Computed values

compound & space group & system & functional & result & observed \\
\hline
RbKCl2 & P4/mmm & -2.4% uniaxial strain along [001], other dimensions held & DFT (PBE) & strain energy per atom 2.725 meV/atom; stress along the uniaxial loading direction (positive for tension) -1.102 GPa & - \\
SrNi2B2O6 & I4/mcm & - & PBE+U & formation energy from the elements -2.33 eV per atom & - \\
YSc4InN6 & Cm & - & DFT (PBEsol) & cell length a 16.70 Å; length of lattice vector b 3.239 Å; c-axis length 5.602 Å; crystal density 5.424 g/cm³; average nearest-neighbor distance 2.238 Å; conventional unit cell angle β 109.2 ° & - \\
Ca3SiS & Pm-3m & - & DFT (PBE) & bulk modulus B_0 41 GPa & - \\
Sc2NbSbO8 & Cm & - & DFT (PBEsol) & θ_D^el 480.4 K; directionally averaged hole effective mass (harmonic mean) 6.609 m_0 & - \\
ordered In0.5Ga0.5S & - & freestanding sheet, using the InGaSe2 cell parameters & PBE0@PBE & ionisation energy 6.88 eV & - \\
Mn-Fe compound MnFe3 & P4/mmm & - & LDA (VWN) & magnetic moment per atom 1.76 μ_B/atom & - \\
Pb2TiSnO6 & Pmm2 & on the lattice of Ba2TiSnO6 & HSE06 hybrid DFT & theoretical minimum direct energy gap 2.966 eV & - \\
M'-yttrium tantalate & - & -1.2% (001) biaxial strain & PET-MAD-S 1.6 (machine-learned potential) & cell volume per atom 12.1 Å³ per atom & unstrained YTaO4 (P2/c): volume 12.22 Å³/atom (diffraction) \\
tungsten molybdenum nitride (W4Mo3N7) & P-6m2 & P-6m2-ordered, unlike-pair fraction 14% & r2SCAN meta-GGA & crystal density 13.01 g/cm³; average nearest-neighbor distance 2.165 Å; cell length a 2.864 Å; c-axis length 20.15 Å & - \\
lanthanum lutetium titanium oxide (LaLu2TiO6) & P3m1 & - & MACE-MPA-0 (machine-learned potential) & cell volume per atom 13.0 Å³ per atom & - \\
γ-P3N5 & Imm2 & -2.4% biaxial strain in the (001) plane & revTPSS & directionally averaged hole effective mass (harmonic mean) 0.994 m_0 & - \\
tantalum molybdenum nitride (TaMoN2) & P-6 & - & PET-OMat-S (machine-learned potential) & formation energy from the elements -0.81 eV per atom & - \\
ordered InP0.5As0.5 & P-4m2 & - & r2SCAN meta-GGA & C33 91.48 GPa; C44 42.59 GPa; isotropic Poisson ratio (VRH) 0.283; Vickers hardness (empirical model) 4.851 GPa; isotropic aggregate V_P 4.546 km/s; v_t (polycrystal) 2.499 km/s & - \\
Co-Pt compound CoPt & R-3m & at 4 GPa & EAM (force field) & relative enthalpy ΔH vs. the P-6m2 polymorph -9.89 meV/atom & - \\
rubidium potassium tantalum oxide (Rb2KTaO8) & I-42m & - & HSE06@PBE & theoretical E_gap 5.56 eV & - \\